First-principles data

WC-type VN in P-6m2 by LDA+SOC → average v_F 2.380 10⁵ m/s
TiWN2 (titanium tungsten nitride) in P-6m2, #187, at 4 gigapascals by PBEsol → average v_F 2.534 10⁵ m/s
Ir-Cu compound IrCu2 in P-3m1, #164, -4.5% (0001) biaxial strain, out-of-plane dimension fixed by PBE (remark: doubtful) → average v_F 5.321 10⁵ m/s
Mg-Eu compound MgEu in Pm-3m, #221, -2% [001] uniaxial strain by r2SCAN → average v_F 2.570 10⁵ m/s, maximum local spin moment 6.564 μB
LaZrBr2 (lanthanum zirconium bromide) in R3m, #160, under biaxial strain of -1% in the (0001) plane by PBE+D3(BJ) → average v_F 1.035 10⁵ m/s, E_strain 1.259 meV atom⁻¹, mean biaxial stress (tension positive) -0.761 GPa
hafnium monosilicide in Pm-3m, #221 by PBE (remark: doubtful) → average v_F 3.174 10⁵ m/s
L12 AuCu3 in Pm-3m, -0.8% biaxial strain in the (001) plane by BLYP (remark: doubtful) → average v_F 8.910 10⁵ m/s
Nb-Mo compound Nb2Mo in P-3m1, #164 by PBE (remark: doubtful) → average v_F 5.579 10⁵ m/s
hafnium nitride in P63/mmc, #194 by SCAN (remark: doubtful) → average v_F 5.191 10⁵ m/s
L12 Fe3Pd by r2SCAN+rVV10 (remark: doubtful) → average v_F 3.080 10⁵ m/s
Pt-Pd-Mn compound PtPdMn2 in C2/m, #12 by PBEsol (remark: not the ground state) → average v_F 3.580 10⁵ m/s, maximum local spin moment 3.626 μB; vs measured: PtPdMn2 (alloy, P4/mmm): ordered moment = 4.09 μB (for Mn, 296 K, neutron powder diffraction)
B2 FeTi, +3.6% (001) biaxial strain, out-of-plane dimension fixed by PBE → average v_F 3.908 10⁵ m/s, E_strain 46.52 meV atom⁻¹, mean biaxial stress (tension positive) 14.71 GPa
rock-salt niobium nitride by PBE → average v_F 8.643 10⁵ m/s, arithmetic mean of the Voigt and Reuss shear moduli 123.0 GPa, VRH-averaged elastic modulus E 325.9 GPa, single-crystal elastic constant C11 648.4 GPa, single-crystal elastic constant C12 140.9 GPa, single-crystal elastic constant C44 72.24 GPa; vs measured: shear modulus = 165 GPa (Voigt average of elastic constants measured by neutron scattering), Young's modulus = 360 GPa (cubic, 298 K), C11 = 608 GPa (295 K, neutron scattering), C12 = 134 GPa (295 K, neutron scattering), C44 = 117 GPa (295 K, neutron scattering)
LaGe3 in Pm-3m by AM05 (remark: doubtful) → average v_F 6.000 10⁵ m/s
rock-salt ZrN in Fm-3m by PBE (remark: doubtful) → average v_F 9.993 10⁵ m/s
GaInNSb in P3m1, #156, under biaxial strain of +1% in the (0001) plane by PBEsol (remark: doubtful) → average v_F 4.207 10⁵ m/s